Simulation summary

At the Boltzmann equation in r2SCAN level, Bi₂ZnO₆ (bismuth zinc oxide) [P4₂/mnm] (temperature: 300, grain: 50) (remark: without scattering by electrons) shows a BTE-calculated mean phonon thermal conductivity κph at 300 K using the r²SCAN functional of 7.85 W/(m K), a smallest eigenvalue of the κL tensor at 300 K (r2SCAN-BTE) of 7.67 W/(m K), a ratio of maximum to minimum directional lattice thermal conductivity at 300 K from the Boltzmann transport equation with the r2SCAN functional of 1.04 and an average lattice thermal conductivity at 300 K for a grain size of 50 nm (r2SCAN) of 4.5 W/(m K).
According to Eliashberg theory (on r2SCAN's linear response, with PBEsol's spin-orbit correction), TiNb2W2C5 [R-3m] (spin-orbit: if heavy) has a coherence length ξ of the defect-free superconductor from r2SCAN, with any correction for spin-orbit interaction of 40 nm, a relative spread of the superconducting gap over the Fermi surface (r2SCAN, with any SOC correction) of 84 % and a product λ⟨ω²⟩ of EPC constant and mean square phonon frequency in r2SCAN, with any SOC correction of 1160 meV².
At the r2SCAN level, Ba₃Te₂O₉ [P6₃/mmc] shows a cell volume per atom of 15.4 Å³/atom. In experiments on Ba3Te2O9 (P63/mmc), the volume is 15.19 Å³/atom (diffraction).
At the perturbation theory (r2SCAN) level, AgAuAs₂Te₂ [P2₁/c] (temperature: 600, bands: hse06, carriers: holes, doping: 19) shows an electronic dielectric constant supplied to AMSET of 23.9.
According to G0W0 from r2SCAN, YAl₃(BO₃)₃(OH)₃ [R3] (start: r²SCAN) has a lowest direct Eg^QP (G0W0 from r2SCAN) of 9.34 eV and an energy of the minimum direct gap above Eg in r²SCAN-based G₀W₀ of 0.02 eV.
According to HSE06, Pb₂SnO₆ (lead tin oxide) [C2/m] has a computed bandgap of 1.47 eV.
According to r2SCAN, Sr₂GeB₂O₇ [P4̄2₁m] has a computed bandgap of 4.73 eV.
At the r2SCAN+rVV10 level, NaAsSeS [Pm] shows a net magnetization of 0.00 Bohr magnetons per atom.